compound; symmetry; case; functional; remark; result; experimental value
rubidium calcium niobate (RbCa2Nb3O10); P4/mmm, tetragonal; -; MPB, on r2SCAN with the gap of HSE06; -; short-wavelength limit of anomalous group-velocity dispersion in a waveguide 634 nm; -
KYO2; R-3m, rhombohedral; -; HSE06; -; calculated band gap 5.6 eV; -
Ti4N (111); C2/m, monoclinic; -; r²SCAN; -; surface energy γ 2.1 J m-2; -
NaAlSi2N4; I-4, tetragonal; -; r²SCAN; -; "ρ 3.25 g/cc; signed distance to the hull of all other phases (positive above) 189 meV per atom; E_coh 5.28 eV atom⁻¹"; -
CaMnO2; R-3m, rhombohedral; -; HSE06; -; calculated lowest direct bandgap 4.17 eV; -
YTa3O9; P21/m; (101) surface; r²SCAN; -; ionisation energy 6.2 eV; -
MgHg4Te5; I-4m2, tetragonal; temperature: 100; r²SCAN; without scattering by electrons; "highest principal lattice thermal conductivity (LTC) at 100 K from an r2SCAN phonon BTE calculation 3.17 W/m-K; average lattice thermal conductivity κ_L at 100 K without isotope scattering (Boltzmann transport equation, r2SCAN) 2.85 W/m-K; phononic thermal conductivity κ_ph parallel to the crystallographic a axis at 100 K from the BTE at the r2SCAN level 3.17 W/m-K; b-axis κ_l at T = 100 K obtained by solving the BTE with the r²SCAN functional 3.17 W/m-K; κ_L,c(100 K) from DFT (r2SCAN) + phonon BTE 2.05 W/m-K"; -
Tl3TaO4; P63, hexagonal; -; r2SCANh; -; "calculated lowest direct bandgap 4.03 eV; calculated band gap with SOC 3.58 eV; ρ 7.13 g/cc; signed distance to the hull of all other phases (positive above) 50 meV per atom"; -
pseudobrookite Ga2TiO5; -; -; r2SCAN, harmonic; -; "lowest zone-center optical phonon frequency from r2SCAN (imaginary modes shown as negative) 85 cm⁻¹; highest optical phonon frequency at the Gamma point calculated with r2SCAN without LO/TO splitting 841 cm⁻¹; r2SCAN minimum phonon frequency ω_min over cell-doubling modes (< 0 if imaginary) -24 cm⁻¹; most negative vibrational frequency with the r2SCAN meta-GGA (0 if all frequencies are real) -39 cm⁻¹; maximum phonon energy ħω_max (r²SCAN) 871 cm⁻¹"; -
Mg2SeS; R-3m, rhombohedral; temperature: 300; Boltzmann equation in r2SCAN; -; "average lattice thermal conductivity at 300 K from the Boltzmann transport equation with r2SCAN 5.48 W/m-K; κ_lat along the lowest-conductivity axis (T = 300 K, BTE, r²SCAN) 5.41 W/m-K; ratio of largest to smallest principal lattice thermal conductivity at 300 K from the phonon Boltzmann equation at the r²SCAN level 1.02; mean fractional phonon linewidth ⟨Γ/ω⟩ at T = 300 K from r²SCAN 2.3 %; off-diagonal share of κ_lat at 300 K with the r2SCAN meta-GGA 3.73 %"; -
Ta2As4O11; P-1, triclinic; -; r²SCAN; -; "G-modulus 32 GPa; E 73 GPa"; -
Ni4AlSi3; R3; -; r²SCAN; -; cell volume per atom 11 Å³ per atom; -
Dy2YTaO7; Cmcm; -; HSE06; -; heat of formation -3.5 eV atom⁻¹; -
NbVInC; P63mc, hexagonal; -; r²SCAN; -; net magnetization 0.0 μB/atom; -
TiMo7; P4/mmm, tetragonal; -; anisotropic Eliashberg theory in r2SCAN; -; T_c (anisotropic Eliashberg, r2SCAN) 0.0 K; -
Ba3V2O3S4; P63, hexagonal; -; r2SCAN+rVV10; -; cell volume per atom 22 Å³ per atom; volume = 22.12 Å³/atom (293 K, diffraction)
BaMn2O(PO4)2; C2, monoclinic; -; PBEsol, at 300 K with vibrations; -; vibrationally corrected PBEsol equilibrium volume at 300 K 13.35 Å³ per atom; -
BeGeP2; I-42d; -; an independent-particle absorption spectrum (r2SCAN, shifted to HSE06's gap); -; calculated energy of the absorption threshold above the fundamental gap 1.27 eV; -
ThMnSi2; Cmcm, orthorhombic; -; r²SCAN; -; cell volume per atom 18 Å³ per atom; -
SnAsTe3; R3m, rhombohedral; -; r²SCAN; -; "energy width of the hyperbolic regime 0.00 eV; C* 5; L* 87; CIELAB red–green component -2; CIE b* -5; minimum principal-axis plasma energy ħω_p,min 4.22 eV"; -
CdSb-type zinc monoarsenide; -; temperature: 600, bands: hse06, doping: 19; Boltzmann transport at a constant relaxation time (r2SCAN's bands fitted to HSE06's, with spin-orbit coupling); -; "thermoelectric power from the band structure alone for 10¹⁹ holes/cm³ at 600 K 309 μV/K; hole conductivity effective mass at 600 K and a carrier concentration of 10¹⁹ cm⁻³ 0.34 m_0; Fermi surface complexity factor at a hole concentration of 10¹⁹ cm⁻³ and 600 K 2.0; maximum p-type power factor at 600 K (τ = 10 fs) 13.9 μW/(cm K²); maximum p-type power factor along the best axis at 600 K (τ = 10 fs) 18.6 μW/(cm K²); best-to-worst-axis S²σ ratio at 600 K, at the hole concentration that maximizes the best-axis S²σ 1.9"; -
K5Hg2Te5 (001); C2/m, monoclinic; -; r2SCAN+rVV10; -; surface energy γ 0.2 J m-2; -
SmPd2Ga2; I4/mmm, tetragonal; -; r²SCAN; -; cell volume per atom 19 Å³ per atom; volume = 18.52 Å³/atom (298 K, diffraction)
Ba3Ir2O9; R-3c, rhombohedral; -; r²SCAN; -; "largest atomic magnetic moment 0.96 Bohr magnetons; net magnetization 0.00 T; energy advantage of parallel spin alignment over the best alternative arrangement -78 meV per magnetic atom"; -
LaRhF6; R-3; -; a fit to the RPA's screening (on r2SCAN's bands); -; inverse screening radius 1.38 Å⁻¹; -
Zn3SeS2; Cc, monoclinic; -; HSE06; -; calculated lowest direct bandgap 3.04 eV; -
Ni4Ta2O9; P-3c1, trigonal; -; Boltzmann equation in r2SCAN+U; without scattering by spins; "κ_lat anisotropy ratio (max/min) at 300 K from BTE calculations using r2SCAN with a Hubbard U correction 1.01; lattice thermal conductivity along the least conductive direction at 300 K (BTE, r2SCAN+U) 8.11 W/m-K; r2SCAN+U direction-averaged lattice thermal conductivity κ_L at 300 K 8.20 W/m-K"; -
Ti5In2Sb; I4/mmm; -; r²SCAN; -; "mean imaginary relative permittivity ε″ due to interband transitions in the 800–2500 nm range 39.5; ⟨σ_abs⟩/V over the 700–1350 nm band for a small sphere in H₂O 4.9 μm² per μm³; ⟨σ_abs⟩/V over the 400–700 nm band for a small sphere in H₂O 16.2 μm² per μm³"; -
scheelite-type hafnium germanate; -; temperature: 300; HSE06; -; phonon thermal conductivity along c at 300 K from Boltzmann transport calculations with the HSE06 hybrid functional 9.59 W/m-K; -
hexagonal niobium disilicide; -; -; r²SCAN; -; room-temperature resistivity 31 uOhm cm; resistivity = 50.4 μΩ cm (bulk material, depends strongly on preparation)
InGaBi2; P-4m2, tetragonal; -; PBEsol; -; heat of formation 0.0 eV atom⁻¹; -
Ho2RuZn3; R-3m, rhombohedral; -; r²SCAN; -; bulk modulus K 106 GPa; -